Computed values

[r2SCAN] rhombohedral LiAsF6 (R-3): atomic volume = 11.5 Å^3/atom
[r2SCAN] rhombohedral MgMnN2 (R-3m): atomic volume = 9.1 Å^3/atom
[r2SCAN+rVV10] ikaite (CaCO3·6H2O): atomic volume = 7.8 Å^3/atom [expt.: volume 8.21 Å³/atom (diffraction)]
[HSE06] double perovskite NaLaMgWO6 (C2/m): atomic volume = 12.0 Å^3/atom [expt.: volume 12.05 Å³/atom (diffraction)]
[r2SCAN+U] trigonal CuFeF6 (P-31c): atomic volume = 11.3 Å^3/atom
[r2SCAN+rVV10] cubic KH (Fm-3m): atomic volume = 22.2 Å^3/atom [expt.: volume 23.15 Å³/atom (diffraction)]
[r2SCAN] Na2BaMnV2O8 (P-3): atomic volume = 13.6 Å^3/atom
[r2SCAN] LiVIr2 (Fm-3m): atomic volume = 12.7 Å^3/atom
[r2SCAN] cubic double perovskite Ba2YRuO6: atomic volume = 14.6 Å^3/atom [expt.: volume 14.50 Å³/atom (diffraction)]
[PBE] orthorhombic ZrBrCl (Pnma): atomic volume = 28.2 Å^3/atom
[HSE06] Rb2TlLuF6 (P21): atomic volume = 21.0 Å^3/atom
[r2SCAN] double perovskite Ba2FeWO6 (Fm-3m): atomic volume = 13.3 Å^3/atom [expt.: volume 13.46 Å³/atom (diffraction)]
[r2SCAN+rVV10] rhombohedral Li3RhSi (R-3m): atomic volume = 13.3 Å^3/atom
[PBE] hexagonal SrNiO3 (P63mc): atomic volume = 12.5 Å^3/atom
[r2SCAN] PdGeF8 (Imm2): atomic volume = 11.8 Å^3/atom
[r2SCAN] tetragonal VCrBeB2 (P42/mnm), non-spin-polarized: atomic volume = 8.5 Å^3/atom
[PBE] rhombohedral NaMnCrF6 (R3): atomic volume = 13.8 Å^3/atom [expt.: NaMnCrF6 (P321): volume 12.98 Å³/atom (diffraction)]
[r2SCAN] cubic CeTh7 (Fm-3m): atomic volume = 31.7 Å^3/atom
[r2SCAN] NpAuHg (P63/mmc): atomic volume = 23.0 Å^3/atom
[PBE] LiMnF3 (Pna21): atomic volume = 13.2 Å^3/atom
[r2SCAN+D4] triclinic SbAsCl5F3 (P-1): atomic volume = 24.4 Å^3/atom
[r2SCAN+rVV10] rhombohedral BiBO3 (R32): atomic volume = 13.0 Å^3/atom [expt.: BiBO3 (P21/c): volume 13.07 Å³/atom (diffraction)]
[PBE] tetragonal Ti4RuSi3 (I4/mcm): atomic volume = 14.8 Å^3/atom
[r2SCAN+U] FeAsO4 (Cmmm): atomic volume = 9.9 Å^3/atom [expt.: FeAsO4 (P21/c): volume 12.36 Å³/atom (diffraction)]